DFT results

Crystal	Symmetry	System	experiment	Method	Result
chalcopyrite ZnGeSb2	I-42d	+3% biaxial strain in the (001) plane	-	r²SCAN	lattice parameter a 6.302 Å; c 11.82 Å; ρ 5.397 g/cm³; mean nearest-neighbour (NN) spacing 2.670 Å; shortest Ge nearest-neighbour distance 2.680 Å; maximum first-shell Ge–neighbour separation r_max 2.680 Å
YInGa2N4	I-4	-1.2% biaxial strain in the (001) plane	-	r²SCAN	lattice parameter a 4.832 Å; c 9.445 Å; ρ 6.012 g/cm³; mean nearest-neighbour (NN) spacing 2.022 Å; shortest In nearest-neighbour distance 2.175 Å; maximum first-shell In–neighbour separation r_max 2.175 Å
cubic K₃TeH	Pm3̄m, cubic	-	a = 5.359 Å (powder X-ray diffraction)	HSE	lattice parameter a 5.361 Å; ρ 2.650 g/cm³; mean nearest-neighbour (NN) spacing 2.902 Å
rhombohedral ordered Cs₀.₅K₀.₅Br	R3̄m, rhombohedral	-	-	HSE	lattice parameter a 4.937 Å; c 24.45 Å; ρ 3.203 g/cm³; mean nearest-neighbour (NN) spacing 3.449 Å; shortest K nearest-neighbour distance 3.390 Å; maximum first-shell K–neighbour separation r_max 3.390 Å
trigonal Hf₂PtS₄Se₂	P3m1, trigonal	-	-	r²SCAN+D3(BJ)	lattice parameter a 3.643 Å; c 17.34 Å; ρ 6.985 g/cm³; mean nearest-neighbour (NN) spacing 2.520 Å
hexagonal Hf₆NiGe₂	P6̄2m, hexagonal	-1% [0001] uniaxial strain	-	r²SCAN	lattice parameter a 7.503 Å; c 3.484 Å; ρ 12.46 g/cm³; mean nearest-neighbour (NN) spacing 2.731 Å; shortest Hf nearest-neighbour distance 2.562 Å; maximum first-shell Hf–neighbour separation r_max 3.484 Å
rhombohedral Pb₃SnSe₄	R3̄m, rhombohedral	biaxial ε_∥ = -1%, (0001) plane	-	r²SCAN	lattice parameter a 4.297 Å; c 42.99 Å; ρ 7.655 g/cm³; mean nearest-neighbour (NN) spacing 3.050 Å; shortest Sn nearest-neighbour distance 3.013 Å; maximum first-shell Sn–neighbour separation r_max 3.013 Å
monoclinic ordered In₀.₅Ga₀.₅S₀.₂₅Se₀.₇₅	Pm, monoclinic	biaxial ε_∥ = -1%, (001) plane	-	r²SCAN+D3(BJ)	lattice parameter a 6.597 Å; cell parameter along the b axis 3.780 Å; c 8.567 Å; ρ 5.127 g/cm³; mean nearest-neighbour (NN) spacing 2.449 Å; shortest S nearest-neighbour distance 2.359 Å
orthorhombic ordered AlSnSe₁.₅S₀.₅	Fmm2, orthorhombic	-	-	r²SCAN	lattice parameter a 6.205 Å; cell parameter along the b axis 11.16 Å; c 11.91 Å; ρ 4.514 g/cm³; mean nearest-neighbour (NN) spacing 2.510 Å; average distance d_avg from Sn to the 6 nearest atoms 3.091 Å
rhombohedral AlBN₂	R3m, rhombohedral	-	-	r²SCAN	lattice parameter a 2.848 Å; c 27.90 Å; ρ 3.347 g/cm³; mean nearest-neighbour (NN) spacing 1.653 Å; shortest Al nearest-neighbour distance 1.799 Å; maximum first-shell Al–neighbour separation r_max 1.875 Å
trigonal MgLaNi₂P₂	P3̄m1, trigonal	biaxial ε_∥ = -0.5%, (112̄0) plane	-	r²SCAN	lattice parameter a 3.962 Å; c 6.992 Å; ρ 5.960 g/cm³; mean nearest-neighbour (NN) spacing 2.471 Å; shortest La nearest-neighbour distance 3.034 Å; maximum first-shell La–neighbour separation r_max 3.496 Å
Sr2Ir2GaGe	P4mm	-	-	r²SCAN	lattice parameter a 4.299 Å; c 7.580 Å; ρ 8.323 g/cm³; mean nearest-neighbour (NN) spacing 2.735 Å